PBEsol run on Mg4AsPN6 in Cm finished: average volume per atom = 11.4 Å³ per atom
HSE06 run on V2Ru in P-3m1 finished: bulk modulus B0 = 270 GPa
PET-OMat-S (machine-learned potential) run on Hg5S2SeTe2 in R3m finished: G_Hill = 14.03 GPa, isotropic Young's modulus in the Voigt–Reuss–Hill (VRH) scheme = 37.61 GPa, C11 = 57.58 GPa, C12 = 31.50 GPa, C13 = 26.72 GPa, C33 = 69.19 GPa
r2SCAN run on chalcopyrite zinc germanium diarsenide, (001)-plane biaxial strain: +1.2% finished: unit-cell parameter a = 5.741 Å, c-axis lattice parameter = 11.08 Å, calculated density = 5.237 g/cm^3, mean distance to the closest neighbouring atom = 2.454 Å, shortest Ge–neighbor distance in the first coordination shell = 2.450 Å, maximum first-shell bond length around germanium = 2.450 Å [expt.: unstrained ZnGeAs2 (chalcopyrite, I-42d): a = 5.672, c = 11.153 Å (298 K), density 5.32 g/cm³]
PBEsol run on Ba2CuS3 in Immm finished: theoretical Eg = 0.00 eV
PBEsol run on ScPdP in F-43m (remark: doubtful) finished: mean clamped-ion dielectric constant = 16.15, directionally averaged lattice thermal conductivity κL at 300 K = 13.48 W m⁻¹ K⁻¹, average lattice thermal conductivity of the isotopically pure crystal at 300 K = 14.41 W m⁻¹ K⁻¹, direction-averaged n(0) = 4.019
PBEsol run on YCu3P in P4mm finished: lowest zone-center optical phonon frequency (negative if imaginary) = 119.2 cm⁻¹, ρab (phonon-limited, 300 K) = 15.01 uOhm cm, phonon resistivity ρph parallel to c at T = 300 K = 13.70 uOhm cm, e-ph coupling constant = 0.230, electron MFP at 300 K = 10.85 nm
PBEsol run on BeCdZn2Se4 in R3m finished: hole conductivity effective mass (directional harmonic mean) = 0.315 mₑ, G_Hill = 25.85 GPa, isotropic Young's modulus in the Voigt–Reuss–Hill (VRH) scheme = 68.18 GPa, C11 = 97.53 GPa, C12 = 42.22 GPa
r2SCAN+D3(BJ) run on Al2SeSBr2 in P-1 finished: average volume per atom = 27.2 Å³ per atom
GFN1-xTB (tight binding) run on Rh in P63/mmc, +1% biaxial strain in the (0001) plane finished: average volume per atom = 14.5 Å³ per atom [expt.: unstrained Rh (Fm-3m): volume 13.75 Å³/atom (diffraction)]
PBEsol run on Lu3ScC2F4 in Cm (remark: doubtful) finished: mean clamped-ion dielectric constant = 6.537, direction-averaged n(0) = 2.557
r2SCAN+D3(BJ)-ATM run on KIrTe2 in P-3m1 (remark: without LO-TO splitting) finished: highest Γ-point phonon frequency = 183 cm⁻¹
PET-OMat-S (machine-learned potential) run on Rb2Mg3SiAs4 in C222 finished: bulk modulus B0 = 22 GPa
PBEsol run on Sr2BiBr2 in I4/mmm finished: C11 = 33.21 GPa, C12 = 35.87 GPa, C13 = 11.33 GPa, C33 = 48.03 GPa, C44 = -1.88 GPa
PBEsol run on Ca3BiBrCl2 in P4/mmm (remark: without LO-TO splitting) finished: highest Γ-point phonon frequency = 258 cm⁻¹
GW (G₀W₀@HSE06) run on monoclinic zirconium(IV) oxide in P2_1/c, uniaxially strained by -3.6% along [010] finished: theoretical minimum vertical band gap = 6.082 eV [expt.: unstrained ZrO2 (monoclinic, P21/c): smallest direct gap 5.3 eV (electron energy loss spectroscopy)]